Formula; Symmetry; System; Theory; Remark; Result; lab value
monoclinic As₅Ga₂In₄P; #5; Sn_In defect (next to 3 As and 1 P), 1 in 12; HSE; -; "calculated widest gap near the Fermi level 0.401 eV; calculated gap between filled and empty levels 0.000 eV"; -
rhombohedral Mg₂O₆WZn; #146; Ga_Mg defect (site 2 of 2), 1 in 8; HSE; -; "calculated widest gap near the Fermi level 3.694 eV; calculated gap between filled and empty levels 0.371 eV; net spin moment of the cell 1 μB; largest spin moment on one atom 0.166 μB"; -
orthorhombic Ga₂GeO₅; #58; -; DD-PBE0; -; "calculated widest gap near the Fermi level 5.801 eV; calculated gap between filled and empty levels 5.801 eV"; -
trigonal CdS₂Zn; #156; neutral V_Cd defect (site 2 of 3), 36-atom cell; DFT-LDA; -; "calculated widest gap near the Fermi level 1.167 eV; calculated gap between filled and empty levels 0.000 eV"; -
orthorhombic Al₅Ga₃P₈; #38; Sn_Ga defect (site 2 of 2), 1 in 6; r²SCAN+D3(BJ)-ATM+SOC; -; "calculated widest gap near the Fermi level 1.734 eV; calculated gap between filled and empty levels 0.000 eV"; -
ScBi3Sb2Te9; P3m1; neutral Sb-on-Bi antisite (site 3 of 3), 45-atom cell; M08-HX; -; "calculated widest gap near the Fermi level 2.967 eV; calculated gap between filled and empty levels 2.967 eV"; -
triclinic F₂MnO₈P₂V; #2; neutral v_F defect, 28-atom cell; HSE; doubtful; calculated widest gap near the Fermi level 1.262 eV; -
monoclinic Cd₂Hg₂MgTe₅; #8; Ga_Hg defect (site 1 of 2), 1 in 6; GGA-PBEsol; -; "calculated widest gap near the Fermi level 0.319 eV; calculated gap between filled and empty levels 0.000 eV"; -
rhombohedral GaIn₂N₅Sc₂; #160; -; HSE; -; "calculated widest gap near the Fermi level 2.978 eV; calculated gap between filled and empty levels 2.978 eV"; -
orthorhombic Mg₂SiO₄ (magnesium orthosilicate); #36; Ga_Mg defect (6-fold site), 1 in 12; HSE; -; "calculated widest gap near the Fermi level 4.014 eV; calculated gap between filled and empty levels 1.123 eV; net spin moment of the cell 1 μB; largest spin moment on one atom 0.241 μB"; undoped Mg2SiO4 (forsterite, Pnma): band gap = 8.8 eV
orthorhombic O₉Pb₃SnTi₂; #25; S_O defect (site 6 of 6), 1 in 18; RS-DDH; -; "calculated widest gap near the Fermi level 2.606 eV; calculated gap between filled and empty levels 2.606 eV"; -
BaSnTi2O6; P4mm; N substituting for O (site 4 of 4), 1 in 24; r²SCAN+D3(BJ); -; "calculated widest gap near the Fermi level 1.030 eV; calculated gap between filled and empty levels 0.000 eV"; -
orthorhombic BiLaO₆Sc₂; #25; neutral V_Sc defect, 30-atom cell; HSE; -; "calculated widest gap near the Fermi level 2.870 eV; calculated gap between filled and empty levels 2.870 eV; net spin moment of the cell 1 μB; largest spin moment on one atom 0.597 μB"; -
rhombohedral Ca₃MnNiO₆; #167; -; GW (G0W0 from r²SCAN); not the ground state; "calculated widest gap near the Fermi level 4.096 eV; calculated gap between filled and empty levels 4.096 eV"; -
Sr2CuO2Cl; R-3m; neutral O vacancy, 24-atom cell; HSE; -; "calculated widest gap near the Fermi level 2.294 eV; calculated gap between filled and empty levels 2.294 eV"; -
triclinic CrIn₂MnO₆; #1; neutral V_O defect (site 1 of 6), 30-atom cell; r²SCAN; doubtful; calculated widest gap near the Fermi level 0.520 eV; -
MoNbS₃Se; -; Br_Se defect in a sheet, 1 in 6; GGA-PBEsol; -; "calculated widest gap near the Fermi level 1.278 eV; calculated gap between filled and empty levels 0.000 eV"; -
triclinic CaO₅Si₂; -; -; DD-RSH-CAM; -; "calculated widest gap near the Fermi level 9.133 eV; calculated gap between filled and empty levels 9.133 eV"; -
LaMnF5; C2/c; -; DD-PBE0; not the ground state; "calculated widest gap near the Fermi level 7.702 eV; calculated gap between filled and empty levels 7.702 eV; largest spin moment on one atom 4.452 μB"; -
BiSbSeTe2; -; sheet; WC; -; "calculated widest gap near the Fermi level 0.697 eV; calculated gap between filled and empty levels 0.697 eV"; -
tetragonal CaF₄Pd; #140; Sc_Ca defect, 1 in 4; r²SCAN0; doubtful; calculated widest gap near the Fermi level 1.495 eV; -
rhombohedral Al₃In₄P₇; #160; C_P defect (site 4 of 7), 1 in 21; HSE; -; "calculated widest gap near the Fermi level 1.589 eV; calculated gap between filled and empty levels 0.000 eV"; -
InGaAlP3; P1; -; HSE; -; "calculated widest gap near the Fermi level 2.075 eV; calculated gap between filled and empty levels 2.075 eV"; -
orthorhombic barium titanate; -; Se_Ti defect, 1 in 6; HSE; doubtful: the cells may differ in a second way, such as a distortion that only some of them made, so their differences needn't come from the stated change; "calculated widest gap near the Fermi level 4.346 eV; calculated gap between filled and empty levels 4.346 eV"; undoped BaTiO3 (perovskite, P4mm): band gap = 3.3 eV (approximate)
stibnite antimony trisulfide; -; -; MGGAC; -; "calculated widest gap near the Fermi level 1.759 eV; calculated gap between filled and empty levels 1.759 eV"; band gap = 1.72 eV (stibnite)
MoSSe; Pnnm; Cl substituting for Se, 1 in 8; HSE06+D3(BJ); doubtful: a missing or small moment may come from starting with too little spin, or none; calculated widest gap near the Fermi level 0.920 eV; MoSSe (P3m1): optical gap = 1.78 eV (film, 1 layer, 0 K, photoluminescence of the neutral exciton)
orthorhombic AlInN₆Sc₄; #25; -; optB86b-vdW; -; "calculated widest gap near the Fermi level 0.626 eV; calculated gap between filled and empty levels 0.626 eV"; -
Sc2Se3; C2/m; I substituting for Se (site 1 of 2), 1 in 18; HSE; -; "calculated widest gap near the Fermi level 1.460 eV; calculated gap between filled and empty levels 0.000 eV"; undoped Sc2Se3 (Fddd): band gap = 2.13 eV
tetragonal BeCdHg₆Se₈; #111; neutral V_Se defect (next to 1 Be), 32-atom cell; SCAN0; -; "calculated widest gap near the Fermi level 2.029 eV; calculated gap between filled and empty levels 2.029 eV"; -
Cd3ZnSTe3; Amm2; neutral Zn-on-S antisite, 32-atom cell; GGA-PBEsol; -; "calculated widest gap near the Fermi level 0.208 eV; calculated gap between filled and empty levels 0.208 eV"; -
rhombohedral Li₈O₆Pt; #148; N_O defect, 4.17% N; rMS-RPBEl; doubtful; calculated widest gap near the Fermi level 1.256 eV; -
CaH4SeO6; C2/c; neutral O vacancy (next to 2 H), 24-atom cell; optB88-vdW; -; "calculated widest gap near the Fermi level 3.115 eV; calculated gap between filled and empty levels 3.115 eV"; -